Simulation summary

Crystal; Space group; Case; Method; Remark; Calculated band gap [eV]; expt.
Nb4C3Si; P63/mmc; -3% uniaxial strain along [0001]; PBE; -; 0.00; -
Ag3Cu3Al2; R-3m; -1.2% biaxial strain in the (0001) plane; PBE; -; 0.00; -
cesium silicofluoride (Cs2SiF6); Fm-3m; -; HSE06@PBE; -; 9.02; -
Fe2CoPd; Imm2; fixed Fe2CoNi cell; PBE; -; 0.00; -
ZrPtS2Se2; P2/m; -; HSE06; -; 0.91; -
InScAl4N6; Cm; on the lattice of InGaAl4N6; PBEsol; -; 2.70; -
AlBN2; Pmmn; -; rev-vdW-DF2; -; 3.39; -
Ti3Nb2N5; Immm; under biaxial strain of +1% in the (001) plane; PBEsol; -; 0.00; -
BNbO4; I41/amd; -; HSE06; -; 4.18; -
barium indium tantalate (Ba2InTaO6); P4/mmm; under biaxial strain of -1% in the (110) plane; HSE06@PBE; -; 2.21; -
AlB2N2Sb; Cm; -; PBEsol; doubtful: the gap is so narrow that the bands may be crossed or inverted; 0.08; -
cesium strontium chloride (CsSrCl3); Cm; -0.75% uniaxial deformation along [100]; PBE0@PBE; -; 7.19; -
Ni2Sn; P63/mmc; P = 10 GPa; LDA; -; 0.00; -
InGa3O6; R3; -2.4% (0001) biaxial strain, out-of-plane dimension fixed; PBEsol+D3(BJ); -; 2.50; (In0.25Ga0.75)2O3 (alloy): band gap 4.55 eV (film)
La2HgPbSi2; Imm2; +0.75% uniaxial deformation along [100]; PBEsol; -; 0.00; -
Ta2W3N5; P-6m2; -; PBE; -; 0.00; -
Ta2RuN3; P-62m; -; PBEsol; -; 0.00; -
manganese diboride (MnB2); P6/mmm; under biaxial strain of +2.25% in the (0001) plane; LDA; -; 0.00; unstrained MnB2 (P6/mmm): band gap 0 eV (a metal, no gap)
Ga2TeSe; P-6m2; under biaxial strain of -2% in the (0001) plane; HSE06@PBE; -; 1.17; GaTe0.5Se0.5 (alloy, monoclinic, C2/m): band gap 1.8 eV (nanostructure, photoluminescence)
WSSe; P-3m1; +0.75% uniaxial strain along [11-20]; optB88-vdW; -; 0.84; WSSe (P3m1): optical gap 1.84 eV (film, 1 layer, photoluminescence band centre)
ZrTi3O8; P2/m; -; HSE06; -; 3.52; -
germanium(II) sulfide (GeS); -; atomically thin sheet, biaxial in-plane strain ε = -0.75%; HSE06@PBE; -; 2.31; -
Al2SeS; P-6m2; -; HSE06@PBE; -; 2.01; -
CuGaCl4; Cmmm; P = 6 GPa; GW (G0W0 from PBE); -; 1.19; -